DFT results

As measured, Au3Cu (Pm-3m) has a volume of 15.76 Å³/atom (diffraction). At the rMS-RPBEl level, Au$_3$Cu [P6$_3$/mmc, No. 194] shows an average volume per atom of 15.8 Å^3/atom.

At the DFT-PBEsol level, CoAlGe [I$\bar{4}$m2, No. 119] shows an average volume per atom of 14.3 Å^3/atom.

At the DFT-r2SCAN level, Sc2S3 [Fddd] (at 1.5 GPa) shows an average volume per atom of 20.9 Å^3/atom.

According to EAM (force field), Ag$_2$Cu$_5$ [I4/mmm, No. 139] has an average volume per atom of 13.8 Å^3/atom.